{"formula": "Cu₂Ni₅O₈", "sg": "#71", "xc": "r²SCAN", "mean atomic volume [Å³/atom]": 9.5}
{"formula": "BaSrAlF₇", "sg": "#129", "xc": "r²SCAN", "mean atomic volume [Å³/atom]": 14.3}
{"formula": "ScMnAsO", "sg": "#129", "xc": "r2SCAN+rVV10", "mean atomic volume [Å³/atom]": 19.1}
{"formula": "CsMnCl3", "sg": "Pm-3m", "lab value": "CsMnCl3 (R3m): volume = 28.11 Å³/atom (diffraction)", "xc": "r2SCAN+U+rVV10", "mean atomic volume [Å³/atom]": 26.4}